DFT-r2SCAN gives monoclinic Sn₂MgF₆ (space group P2₁/c, #14) a mean atomic volume of 19.1 Å³/atom. DFT-r2SCAN gives orthorhombic URbF₄ (space group Pnma, #62) a mean atomic volume of 16.7 Å³/atom. DFT-r2SCAN predicts that tetragonal MnLi₂O₂ (space group I4/mmm, #139) has a mean atomic volume of 8.6 Å³/atom. In experiments on MnLi2O2 (P-3m1), the volume is 9.38 Å³/atom (diffraction). DFT-r2SCAN predicts that half-Heusler RuNbSb (space group F-43m, #216) has a mean atomic volume of 19.5 Å³/atom. DFT-r2SCAN predicts that tetragonal ZrLu₂SbO₄ (space group P4/mmm, #123) has a mean atomic volume of 15.8 Å³/atom. DFT-r2SCAN gives triclinic V₂PdS₄ (space group P-1, #2) a mean atomic volume of 17.3 Å³/atom. DFT-PBE gives orthorhombic TlCl a mean atomic volume of 33.7 Å³/atom. Experimentally, TlCl (Pm-3m) has a volume of 29.68 Å³/atom (diffraction). r²SCAN+rVV10 predicts that Ga(OH)F2 (space group C2) has a mean atomic volume of 9.4 Å³/atom. DFT-r2SCAN predicts that trigonal Cr₂Al₂S₅ (space group P-3m1, #164) has a mean atomic volume of 19.5 Å³/atom. r²SCANh predicts that Ac2TiO2N2 (space group I4/mmm) has a mean atomic volume of 14.9 Å³/atom. DFT-r2SCAN gives monoclinic ReFeLaO₆ (space group C2/c, #15) a mean atomic volume of 12.9 Å³/atom. DFT-r2SCAN predicts that rhombohedral Pt₂CdMgO₆ (space group R3, #146) has a mean atomic volume of 11.5 Å³/atom. DFT-r2SCAN gives monoclinic Th₂La₂Ba₂O₉ (space group C2/m, #12) a mean atomic volume of 17.5 Å³/atom. DFT-r2SCAN gives cubic Mn₂LiS₄ (space group Fd-3m, #227) a mean atomic volume of 17.8 Å³/atom. DFT-r2SCAN gives triclinic Mn₃Mg₂Si₅N₁₀ (space group P1, #1) a mean atomic volume of 10.6 Å³/atom. DFT-PBE predicts that Ti2V3ZnSb3 (space group P63/mcm) has a mean atomic volume of 16.8 Å³/atom. DFT-r2SCAN predicts that triclinic Be₂(BO₃)F·H₂O (space group P1, #1) has a mean atomic volume of 9.4 Å³/atom. DFT-r2SCAN predicts that trigonal Os₃V₂Si (space group P-3m1, #164) has a mean atomic volume of 13.2 Å³/atom. DFT-PBE gives trigonal Nb₂MnBa₃O₉ (space group P-3m1, #164) a mean atomic volume of 14.3 Å³/atom. Experiment gives it a volume of 13.93 Å³/atom (diffraction). DFT-HSE06 gives orthorhombic Hf₂Y₂O₇ (space group Cmmm, #65) a mean atomic volume of 12.8 Å³/atom. DFT-PBE predicts that orthorhombic BeHF₃ (space group P2₁2₁2₁, #19) has a mean atomic volume of 13.7 Å³/atom. DFT (LDA) predicts that Lu2Co2AlSi3 (space group Cm) has a mean atomic volume of 14.5 Å³/atom. r²SCAN+rVV10 gives hexagonal WTeSe (space group P6₃mc, #186) a mean atomic volume of 23.0 Å³/atom. DFT-r2SCAN gives orthorhombic GaZn₂CuSe₄ (space group Pmn2₁, #31) a mean atomic volume of 22.3 Å³/atom.